Calculated properties

HSE06 gives gold(I) oxide (Au2O) [Imma, #74] (remark: doubtful: it includes the strain energy of another functional's geometry) an E_f of 0.32 eV per atom. rVV10 gives C4H3RuO4P [Cc, #9] an E_f of -0.57 eV per atom. r²SCAN+rVV10 gives CuNi2Se4 [C2/m] (remark: doubtful: it includes the strain energy of another functional's geometry) an E_f of -0.27 eV per atom. HSE06 gives FePdSe4 [P21/c, #14] an E_f of -0.20 eV per atom. r²SCAN+rVV10 gives VInF3 [Pm-3m, #221] (remark: doubtful: it includes the strain energy of another functional's geometry) an E_f of -2.55 eV per atom. PET-OMat-S (machine-learned potential) gives ordered ZnS0.5Se0.5 [Cm, #8] (ordered, space group Cm, 44% unlike pairs) an E_f of -0.75 eV per atom. rMS-RPBEl predicts that Ag4InSnSb2 [P-4m2] has an E_f of 0.07 eV per atom. MS-B86bl gives Mn2NbB4 [Immm, #71] (remark: doubtful: it includes the strain energy of another functional's geometry) an E_f of -0.59 eV per atom. PBEsol predicts that In4Al3Sb2As5 [R3m, #160] has an E_f of -0.19 eV per atom. r²SCAN+rVV10 gives S7O6F30 [R-3] an E_f of -1.67 eV per atom. optB88-vdW predicts that Co2NiPtAl4 [Pmm2, #25] (remark: doubtful: it includes the strain energy of another functional's geometry) has an E_f of -0.68 eV per atom. PBEsol predicts that Al4AsSb3 [R3m] has an E_f of -0.16 eV per atom. PBEsol predicts that Ni2Sn3 [P-3m1] has an E_f of -0.12 eV per atom. Experiment gives Ni3In (P63/mmc) a formation enthalpy of -46.93 kJ/mol, or -0.1216 eV/atom (298.15 K, experimental value quoted from Schmid). MACE-MPA-0 (machine-learned potential) predicts that Ni3Sn-type Ni3In has an E_f of -0.07 eV per atom. r2SCAN gives In7P5As2 [I-4m2] an E_f of -0.37 eV per atom. PBEsol predicts that CaTiH4 [R-3m] has an E_f of -0.50 eV per atom. AM05 gives Co4NiSi5 [P4/m, #83] (remark: doubtful: it includes the strain energy of another functional's geometry) an E_f of -0.57 eV per atom. MACE-MPA-0 (machine-learned potential) gives Ti2Ag5 [I4/mmm, #139] an E_f of -0.04 eV per atom. SevenNet-0 (machine-learned potential) predicts that CoPd2 [Immm, #71] has an E_f of 0.06 eV per atom. LDA gives SrPdAs2O6 [R3m, #160] an E_f of -1.48 eV per atom. PET-OMat-S (machine-learned potential) gives CaCu4Sb12 [Im-3, #204] an E_f of -0.02 eV per atom. HSE06 predicts that Cs2BaCd2Te4 [C2/m, #12] has an E_f of -1.17 eV per atom. SCAN predicts that HfZr4C4P [I4/mmm, #139] (remark: doubtful: it includes the strain energy of another functional's geometry) has an E_f of -1.02 eV per atom. rVV10 predicts that ZrTeHI [R3m] has an E_f of -0.93 eV per atom. r2SCAN gives Cu3Li [Pm-3m, #221] an E_f of -0.01 eV per atom. r2SCAN gives Hf2ZrTiSi4 [Pm, #6] an E_f of -0.86 eV per atom. PET-OMat-S (machine-learned potential) predicts that HfMo3C2N2 [R-3m, #166] has an E_f of -0.32 eV per atom. MACE-MPA-0 (machine-learned potential) predicts that Zr2Hf2S7Se [Cm, #8] has an E_f of -1.51 eV per atom. r2SCAN gives ScAuIn [P-62m] an E_f of -0.76 eV per atom. PET-MAD-S 1.6 (machine-learned potential) gives InGa6As5Bi2 [Imm2, #44] an E_f of -0.28 eV per atom. r2SCAN gives Ba4YSbSe8 [Cmmm, #65] an E_f of -1.70 eV per atom. vdW-DF-C09 gives Zr2Rh4NiPd [Cmmm, #65] (remark: doubtful: it includes the strain energy of another functional's geometry) an E_f of -0.68 eV per atom.